Compound & Space group & Theory & Atomic volume [A^3/atom] & measured \\
\hline
karrooite (MgTi2O5) & Cmcm & r2SCAN+rVV10 & 11.3 & volume = 11.37 Å³/atom (diffraction) \\
HfMoP & P-62m & r2SCAN+rVV10 & 15.5 & - \\
Sc$_{2}$CuSe & Pnma & r²SCAN & 19.2 & - \\
Ga4AsP3 & P-43m & HSE & 21.0 & - \\
C54 TiSi2 & Fddd & r²SCAN & 14.0 & volume = 14.14 Å³/atom (diffraction) \\
ZnBeTe$_{2}$ & I$\bar{4}$2d & r²SCAN & 25.5 & - \\
Nd$_{2}$RuAl$_{3}$ & P6$_{3}$/mmc & r2SCAN+rVV10 & 20.2 & - \\
Ba$_{2}$Sr$_{3}$CaMg$_{2}$Si$_{4}$O$_{16}$ & P3m1 & r²SCAN & 12.9 & - \\